Simulation summary

| compound | symmetry | case | functional | remark | V/N [A^3/atom] | experiment |
|---|---|---|---|---|---|---|
| Mg2Sc2MoWO8 | C2/m | +1.5% uniaxial strain along [010] | hybrid DFT (HSE06) | not the ground state | 11.7 | - |
| CoNi2Mn | R-3m | - | DFT (r2SCAN) | - | 11.5 | - |
| Ba3Ti2S7 | I4/mmm | - | PET-OMat-S (machine-learned potential) | - | 24.6 | - |
| Ti4S5 | I4/m | - | MACE-MPA-0 (machine-learned potential) | - | 15.8 | - |
| CuAgZn2 | Fm-3m | - | PET-OMAD-S (machine-learned potential) | - | 13.8 | - |
| ordered Mg0.4Cd0.6Te | R3m | -2% biaxial strain in the (10-10) plane | hybrid DFT (HSE06) | - | 34.0 | - |
| Ba2Cu | P-3m1 | - | PET-OMAD-S (machine-learned potential) | - | 44.8 | - |
| Y2SiMoO8 | I-4 | - | SevenNet-0+D3(BJ) (machine-learned potential) | - | 11.8 | - |
| TaW2N3 | Cm | - | r²SCAN+D3(BJ) | - | 10.3 | - |
| ZnTl2SnAs4 | I-42m | - | PET-OMat-S (machine-learned potential) | - | 29.1 | - |
| orthorhombic Sb2Se3 | Pnma | +1% uniaxial strain along [001] | HSE06+D3 | - | 27.7 | unstrained Sb2Se3 (Pnma): volume 26.92 Å³/atom (diffraction) |
| HfNb3Mo2N6 | P3m1 | - | DFT (LDA) | - | 10.3 | - |
| AuAg2 | C2/m | - | hybrid DFT (HSE06) | - | 17.6 | - |
| InGa3Al4As8 | R3m | - | DFT (r2SCAN) | - | 23.5 | - |
| RbLi2BiBr3Cl3 | P1 | - | DFT (LDA) | - | 29.5 | - |
| 1T-HfS2 | P-3m1 | +2% uniaxial strain along [1-100] | DFT (LDA) | - | 21.0 | - |